Calculated properties

Compound, Symmetry, Case, Theory, Result, expt.
PbS2, P-3m1, (01-11) surface, r2SCAN+rVV10, surface energy 0.2 J m⁻², -
Al3Te5, "Pmma, No. 51", -, r²SCAN, net magnetization 0.0 μB per atom, -
Ni3ZnO4, "Pm-3m, No. 221", "temperature: 300, grain: 20", r2SCAN+U, four-phonon scattering fraction for heat-carrying modes at 300 K from the Boltzmann transport equation with r2SCAN+U 7.9 %; mean free path at which the normalized cumulative κph reaches 0.5 at 300 K in r²SCAN+U BTE calculations 268.7 nm, -
Hf2BiNdO7, "Cc, No. 9", -, r²SCAN, formation energy from the elements -3.2 eV per atom, -
Y3SrTe3I2, "P3m1, No. 156", -, r2SCAN+rVV10, minimum ħω_p over polarizations 0.17 eV; second-largest principal plasma energy ħω_p as a fraction of the largest 1; solar absorptance of a flat surface 54 %; visible light transmission (VLT) at 200 nm film thickness 8 %; LSPR quality factor −ε′/ε″ (λ = 555 nm) 0.00; 555 nm reflectivity 8 %, -
MoF3, P6322, -, r2SCAN+U, shear modulus 27 GPa; Young's modulus (Y) 72 GPa, -
ordered Ag2Ba1.5Sr1.5Te7, "P63/m, No. 176", temperature: 300, "Boltzmann equation in PET-MAD, on a structure that the potential relaxed and DFT didn't", "average lattice thermal conductivity at 300 K from the Boltzmann transport equation with a machine-learned potential 0.34 W/(m·K); κph at 300 K along the most thermally conductive direction, from the BTE using a machine learning potential (MLP) 0.46 W/(m·K); MLIP-BTE phonon thermal conductivity at 300 K, minimised over all directions 0.29 W/(m·K); highest-to-lowest directional ratio of lattice thermal conductivity κl at 300 K obtained by solving the BTE with a machine learning potential (MLP) 1.61; isotopically pure mean κL at 300 K (MLIP, BTE) 0.34 W/(m·K); mean relative phonon linewidth at 300 K (BTE, machine-learning potential) 6.69 %", -
Ga2GeTe2, R3m, "temperature: 600, bands: hse06, carriers: electrons, doping: 19", "AMSET without the carriers' screening of phonons (r2SCAN's bands fitted to HSE06's, with spin-orbit coupling)", "μn at 600 K from AMSET 217 cm² V⁻¹ s⁻¹; μe (AMSET, 600 K, second-best axis) 226 cm² V⁻¹ s⁻¹; relative contribution of polar optical phonons to electron scattering in the pure crystal at 600 K 82 %; intrinsic electron–polar-phonon scattering rate at 600 K 26.0 per ps; AMSET-calculated mobility at 600 K for an electron concentration of 10¹⁹ cm⁻³ 138 cm² V⁻¹ s⁻¹; electrical conductivity at an electron concentration of 10¹⁹ cm⁻³ and 600 K (AMSET) 221 S/cm", -
ordered Sn0.5Ge0.5Se0.125S0.875, "P21, No. 4", -, "r2SCAN, over all directions", electron band mass 0.40 m0, -
GeSe, R-3m, -, r2SCAN+rVV10, volume per atom 24 Å^3/atom, GeSe (Pnma): volume 22.91 Å³/atom (diffraction)
NbTaO3F3, "R3m, No. 160", -, r²SCAN, bulk modulus B0 142 GPa, -
V3Be4LiN8, "P-4, No. 81", -, r²SCAN, density 3.50 g/cm^3; E_hull (compound itself excluded from the hull) 88 meV per atom; atomisation energy per atom 5.33 eV per atom, -